DFT results

According to HSE06 hybrid DFT, SrAgO$_2$ (space group No. 12) has a calculated smallest valence-to-conduction band separation at the same k-point of 1.64 eV and a calculated SOC-corrected band gap of 1.54 eV. Experiment gives MgAlBO4 (Pnma) a density of 3.446 g/cm³ (sinhalite, calculated from X-ray cell). According to HSE06 hybrid DFT, MgAlBO$_4$ (space group No. 62) has a calculated smallest valence-to-conduction band separation at the same k-point of 8.41 eV, a theoretical density of 3.47 g/cm³ and an energy relative to competing phases of -14 meV per atom. At the HSE06 hybrid DFT level, LiMg$_2$IO$_6$ (space group No. 146) shows a calculated smallest valence-to-conduction band separation at the same k-point of 5.11 eV. At the HSE06 hybrid DFT level, La3InTe6 (space group Cmc21) shows a calculated smallest valence-to-conduction band separation at the same k-point of 1.70 eV and a calculated SOC-corrected band gap of 1.35 eV. According to HSE06 hybrid DFT, CaCdSi$_2$P$_4$ (space group No. 82) has a calculated smallest valence-to-conduction band separation at the same k-point of 1.41 eV. Experimentally, Ag2CdSiS4 (Pmn21) has a band gap of 2.56 eV (powder, diffuse reflectance). At the HSE06 hybrid DFT level, Ag2CdSiS4 (space group Pmn21) shows a calculated smallest valence-to-conduction band separation at the same k-point of 2.21 eV. According to r2SCAN meta-GGA, CsWCl$_6$ (space group No. 15) has a calculated smallest valence-to-conduction band separation at the same k-point of 0.37 eV. According to HSE06 hybrid DFT, K$_3$NaH$_4$ (space group No. 221) has a calculated smallest valence-to-conduction band separation at the same k-point of 3.25 eV. According to HSE06 hybrid DFT, BiCu$_3$Te$_3$ (space group No. 148) has a calculated smallest valence-to-conduction band separation at the same k-point of 1.26 eV. According to HSE06 hybrid DFT, Rb4HgSe3 (space group Cc) has a calculated smallest valence-to-conduction band separation at the same k-point of 2.49 eV. When Cu3(AsO4)2 (synthetic monoclinic P21/c) is measured, the density is 5.032 g/cm³ (X-ray density from cell). According to HSE06 hybrid DFT, Cu$_3$(AsO$_4$)$_2$ (space group No. 2) has a calculated smallest valence-to-conduction band separation at the same k-point of 3.95 eV, a theoretical density of 4.86 g/cm³ and an energy relative to competing phases of -15 meV per atom. At the r2SCAN meta-GGA level, PbSb2O6-type SrSb$_2$O$_6$ (space group No. 162) shows a calculated smallest valence-to-conduction band separation at the same k-point of 4.03 eV. According to HSE06 hybrid DFT, CuGa$_3$As$_2$Te$_2$ (space group No. 115) has a calculated smallest valence-to-conduction band separation at the same k-point of 0.93 eV and a calculated SOC-corrected band gap of 0.76 eV. At the r2SCAN+U level, CaLaFeSbO$_6$ (space group No. 1) shows a calculated smallest valence-to-conduction band separation at the same k-point of 2.21 eV. According to HSE06 hybrid DFT, BeZnSi$_2$P$_4$ (space group No. 82) has a calculated smallest valence-to-conduction band separation at the same k-point of 1.97 eV. At the r2SCANh level, Ba3BiNbO8 (space group R3m) (no spin) shows a calculated smallest valence-to-conduction band separation at the same k-point of 3.21 eV and a theoretical density of 6.00 g/cm³.